Simulation summary

According to DFT (PBE), ordered Sc0.6Al0.2In0.2N (Cmcm) has a ΔEf of -1.22 eV atom⁻¹.

At the DFT-LDA level, a sheet of B2CSe (R3m) (2 layers) (remark: doubtful) shows an ionisation energy of 4.06 eV.

At the r2SCAN meta-GGA level, the BiSbTe4(010) surface (C2/m) (6.9 Å thick layer) shows a near-Fermi-level density of states (DOS, window half-width ≈ 0.2 eV) of 0.517 states/eV per atom.

According to RPBE, Ba2TiNbO6 (P4/mmm) has a near-Fermi-level density of states (DOS, window half-width ≈ 0.4 eV) of 0.215 states/eV per atom.

At the WC level, the (001) surface of rock-salt TaC (Fm-3m) (8.9 Å film) shows a calculated electronic band gap of 0.00 eV.

At the r2SCAN meta-GGA level, low-temperature orthorhombic lanthanum cuprate shows a near-Fermi-level density of states (DOS, window half-width ≈ 0.4 eV) of 0.135 states/eV per atom.

At the DFT (PBEsol) level, CSn7 (P-43m) shows a calculated electronic band gap of 0.00 eV.

At the DFT (PBE) level, the (111) surface of GdTl3 (Pm-3m) (5.5 Å film) shows a largest single-site spin moment (m_max) of 6.726 Bohr magnetons.

At the DFT (PBEsol) level, AgCu2Sn (P2_1/m) shows a near-Fermi-level density of states (DOS, window half-width ≈ 0.2 eV) of 0.280 states/eV per atom.

At the RPBE+D3 level, ordered In0.4Al0.6P0.4As0.6 (Cm) (remark: doubtful: it includes the strain energy of another functional's geometry) shows a ΔEf of -0.42 eV atom⁻¹.

According to r2SCAN meta-GGA, ordered Hf0.25Ti0.75Si0.75Ge0.25 (Pm) has a ΔEf of -0.76 eV atom⁻¹.

At the DFT-LDA level, Ti2Fe4SnC (P4/mmm) shows a crystal density of 8.406 g/cm3, a mean nearest-neighbor separation of 2.394 Å, an average distance d_avg from Sn to the 8 nearest atoms of 2.527 Å and an average distance d_avg from C to the 8 nearest atoms of 2.349 Å.

At the DFT (PBE) level, Mo3TlTe3 (P63/m) shows a lattice parameter a of 9.718 Å, a unit-cell parameter c of 4.606 Å, a crystal density of 7.714 g/cm3, a mean nearest-neighbor separation of 2.872 Å and a shortest interatomic distance d_min of 2.656 Å. When it is measured, a = 9.428, c = 4.583 Å (Tl2Mo6Se6 type, single crystal, X-ray diffraction).

At the PET-OMat-S (machine-learned potential) level, CoAl2 (P-3m1) shows a ΔEf of -0.22 eV atom⁻¹.

At the PW91 level, the (10-10) surface of wurtzite GaN (P63mc) (5.6 Å film) shows a calculated minimum direct band gap of 1.947 eV. Experimentally, bulk GaN (wurtzite, P63mc) has a band gap of 3.4 eV (optical).

At the HSE06@PBE level, a slab model of the (010) surface of LaYO3 (lanthanum yttrium oxide) (~8 Å thick, indexed on the ordered crystal's axes) shows a calculated minimum direct band gap of 4.547 eV.